Computed values

## wurtzite GaN (P63mc), substitutional F impurity at the N site next to a Ga vacancy (FN–VGa), charge 0, spin 1/2, about C1 symmetry, nucleus: N with 4 Ga at 1.94 to 1.96 Å, 2.98 Å from the atom with the most spin
HSE06 results
¹⁴N isotropic hyperfine coupling constant: 4.54 MHz
axial part b of the ¹⁴N hyperfine interaction (A∥ = a_iso + 2b): 1.93 MHz
¹⁴N quadrupole coupling constant e²qQ/h: 0.07 MHz
Voronoi atomic spin population ρ: 0.033 electrons
spin-up minus spin-down s occupation in the atom's PAW sphere: 0.002 electrons
spin-up minus spin-down p occupation in the atom's PAW sphere: 0.024 electrons

## gaseous Ru(CO)(NH3), name: ammine(carbonyl)ruthenium
B2GP-PLYP-D3(BJ)//ωB97X-D3(BJ) results
remark: not checked against measurements
first vertical ionization energy: 6.87 eV

## tantalum nitride Ta2N (P-31m), interstitial F (F_i), most stable position, F coordination: 4 Ta + 3 N, F source: F2(g)
PBEsol on rescaled r²SCAN geometries results
remark: not checked against measurements
heat of solution without zero-point correction: -0.07 eV
energy of dissolution (r2SCAN ZPVE included): -0.01 eV

## amorphous InGaZnO4 (cooled at 3 K/ps), In atom (bonded to 4 O at 2.03 to 2.18 Å), defect-free, quenched sample 5
r²SCAN results
remark: such values missed their lab check, which had only other elements; a learned potential made the glass
¹¹⁵In nuclear quadrupole coupling constant (C_Q): -273 MHz
EFG asymmetry parameter η: 0.70

## cadmium sulfide CdS (P63mc), H_i at the I2 fault lying in the (0001) plane, in the q = +1 charge state
r²SCAN results
Bader charge on H at the most stable fault site: -0.04 e
nearest-neighbour distance of H at the lowest-energy site in the fault: 1.344 Å
Bader charge of H far from the fault: -0.04 e
dNN(H) far from the fault: 1.344 Å

## gas-phase reaction WBr4 → WBr3 + Br
a collision-limit estimate on r²SCAN-D4//PBE0-D3(BJ) results
remark: not checked against measurements
upper limit of log10 k∞ (k∞ in s⁻¹) at 200 °C: -19.3
upper limit of log10 k∞ (k∞ in s⁻¹) at 300 °C: -12.9
upper limit of log10 k∞ (k∞ in s⁻¹) at 400 °C: -8.4

## clean TiN(100) surface, reaction MoCl5 → MoCl4* + Cl* at a full inhibitor layer of benzotriazole (bound by benzotriazole → C6H4N3* + ½ H2; 5.0 per nm²), less one molecule per cell,, 1.78 nm² of surface per supercell
r²SCAN+rVV10 results
remark: not checked against measurements; the top may be a constrained point on the way into the layer
ΔE‡ relative to the separated reactants: 0.14 eV
inhibitor-induced shift in transition-state energy (inhibited minus uninhibited surface, each at its best site): 5.77 eV

## W (Im-3m)
RPBE results
lattice constant a: 3.196 Å
experiment: a = 3.164 Å (bcc, powder, 300 K, synchrotron XRD)

## otherwise clean 2×1-reconstructed Si(001) with the first atom's dimer partner replaced by one P atom, reaction Cl* + H* → HCl(g) (recombinative desorption) at neighbouring atoms of two dimers in one row (Si-Cl and Si-H), slab model with a 2.36 nm² lateral cell
r²SCAN+rVV10 results
remark: not checked against measurements
reaction energy including product desorption: 3.01 eV

## CH4 adsorbed on bare α-Al2O3(0001), coverage 0.73 per nm², intact
RPBE-D3//r²SCAN+rVV10 results
E_slab+ads − E_slab − E_ads,free: -0.26 eV

## pristine cobalt (0001) substrate, Si atom (in Cl2Si; bonded to 2 Cl, and to 3 Co of the surface) of reacted Si2Cl6 (split into Cl3Si2 (on Co) and 3 × Cl (on Co)), adsorbed at a surface density of 1.19 × 10¹⁴ per cm²
PBEsol ΔSCF on r²SCAN+rVV10 geometries results
remark: its lab check passed, but had no case like this; other products may be lower
Si 2p3/2 core-level binding energy (CLBE, Fermi-level reference, aligned to one measured peak): 100.73 eV

## the reaction MoO(OH)Cl2* → MoOCl2* + OH* on Si-terminated hexagonal MoSi2(10-11)
rev-vdW-DF2 results
remark: this method missed its lab check
Ea from the adsorbed reactant: 0.36 eV

## gas-phase reaction GeH3(OSiMe3) → GeH2 + SiMe3(OH)
ωB97M-V//PBE0-D3(BJ) results
remark: not checked against measurements
enthalpy of activation, ΔH‡, at T = 298 K for one step: 242.8 kJ mol⁻¹
Gibbs activation energy of the one-step reaction at 298 K and 1 bar: 245 kJ mol⁻¹
Gibbs activation energy of the one-step reaction at 500 K and 1 bar: 245 kJ mol⁻¹
Gibbs activation energy of the one-step reaction at 700 K and 1 bar: 246 kJ mol⁻¹

## YAG (Y3Al5O12) (Ia-3d), interstitial Ru (Ru_i)
G0W0 from r²SCAN + r²SCAN relaxation energies results
remark: a lower state may be missing; less sure for a partly filled d or f shell; a charge may not be stable; the host's gap may be too narrow; not converged with the cell's size; not checked against measurements
(+2/+1) defect level above the top of the valence band: 4.34 eV
(+1/0) defect level above the top of the valence band: 4.69 eV

## SiH2I2/α-quartz SiO2(0001), geminal silanol density 9.7 nm⁻², non-dissociative adsorption, θ = 0.70 nm⁻²
RPBE-D3//r²SCAN+rVV10 results
remark: the same calculation in r2SCAN+rVV10 missed its lab check
E_slab+ads − E_slab − E_ads,free: -0.39 eV

## clean (100) surface of silicon with buckled dimers in a p(2×2) arrangement, one impact of a neutral 12 eV H atom, incident along the normal, aimed at a point 0.1 Å from the middle of the widest gap between the top atoms, on a line that passes 2.00 Å from Si 1.4 Å below the top and 0.10 Å from Si 2.7 Å below the top, slab at 0 K, at the moment of the greatest force on the projectile
r²SCAN+rVV10 on r²SCAN geometries results
remark: not checked against measurements; one trajectory, not a mean
potential energy V (zero for the slab at rest with the projectile far away): 11.23 eV

## Si2=N• dangling bond near the Si2N2O/Si(001) interface, 0.9 Å into the amorphous Si2N2O from interface 1, total charge 0, reaction: N-H → bare N + H in a nearby bond
r²SCAN + transition-state theory with a kT/h prefactor results
remark: one path at one site in one model; the bonds that change differ from those named; not checked against measurements
order of magnitude, log10(k/s⁻¹), of the forward rate with zero-point vibrational energy correction at 125 °C: -16.1
order of magnitude, log10(k/s⁻¹), of the forward rate with zero-point vibrational energy correction at 400 °C: -4.0
log10(k_reverse [s⁻¹]) at 125 °C, incl. ZPE: -10.3
log10(k_reverse [s⁻¹]) at 400 °C, incl. ZPE: -0.6

## CH3NCH2 adsorption on Ni-terminated δ-Ni2Si(100), axes ordered b < a < c
rev-vdW-DF2 results
zero-point energy change on adsorption (ΔZPE): 0.07 eV
net adsorbate charge (Bader partitioning of the electron density): 0.04 e
work-function difference between the surface with and without the adsorbate, one adsorbate per 1.05 nm²: -1.02 eV
maximum harmonic vibrational wavenumber of the adsorbate: 3086 cm^-1

## the reaction Al(N(CH3)2)3I* → Al(N(CH3)2)2I* + N(CH3)2* on Al-terminated Al3Ta(110)
r²SCAN+rVV10//rev-vdW-DF2 results
remark: the same calculation in rev-vdW-DF2 missed its lab check; the barrier may be too low, as DFT didn't follow the whole path
Ea from the adsorbed reactant: 0.28 eV

## Si2N2O (Cmc21), substitutional Fe impurity at the Si site (FeSi), charge -1, spin 5/2, about C1 symmetry, nucleus: Si with 1 O at 1.58 Å and 3 N at 1.73 to 1.74 Å, 3.18 Å from the atom with the most spin
DD-PBE0 on HSE06 geometries results
remark: the isotropic part lacks core polarization
isotropic hyperfine constant a(²⁹Si): -4.70 MHz
²⁹Si dipolar hyperfine coupling T (A∥ = a_iso + 2T): -0.76 MHz

## coincidence interface of NiAl(110) with two sheets of graphene, near-coincidence match of 9:20 surface cells, in-plane rotation 30°, misfit accommodated by straining graphene 0.8% and -1.2%
r²SCAN+rVV10 results
remark: not checked against measurements; an idealized interface
work of separation on the NiAl side of the interface, with the NiAl interfacial layer left behind: 4.08 J m-2

## the gas-phase dissociative ionization e⁻ + ZrCl(NMe2) → ZrCl + NMe2⁺ + 2 e⁻
ωB97M-V//ωB97X-D3(BJ) results
remark: not checked against measurements; unsure, as CCSD(T) disagrees; a ground state's spin is unsure; the ion is taken intact, though it has a lower isomer
thermodynamic threshold (T = 0 K): 12.78 eV

## Ge4Se3S (P-1), interstitial As (As_i), ordered alloy, under the most favorable growth conditions for the defect, Δμ_As = -0.16 eV relative to the elemental phase
r²SCAN+rVV10 with HSE06 band edges results
remark: a lower state may be missing; not checked against measurements
E_form at the VBM (q = +3): 1.45 eV
E_form at the VBM (q = +2): 1.60 eV
E_form at the VBM (q = +1): 1.75 eV
E_form at the VBM (q = 0): 2.14 eV
E_form at the VBM (q = -1): 2.21 eV
E_form at the VBM (q = -3): 5.88 eV

## a-HfO2 slab with 6.7 surface OH per nm², reaction C5H13O2Si* + H2O → C5H14O3Si + H* at a full inhibitor layer of trimethoxy(propyl)silane (bound by Si(nPr)(OMe)3 + H* → SiC5H13O2* + CH4O; 2.5 per nm²), 1.19 nm² of surface per supercell
ωB97M-V//r²SCAN+rVV10 results
remark: r2SCAN+rVV10 missed its lab check on layers' densities and losses; one patch of a glass that a learned potential made
reaction energy to the adsorbed products, relative to the separated reactants: -0.13 eV
reaction energy from the separated reactants to the separated products: 1.27 eV
energy required to desorb the gaseous product: 1.41 eV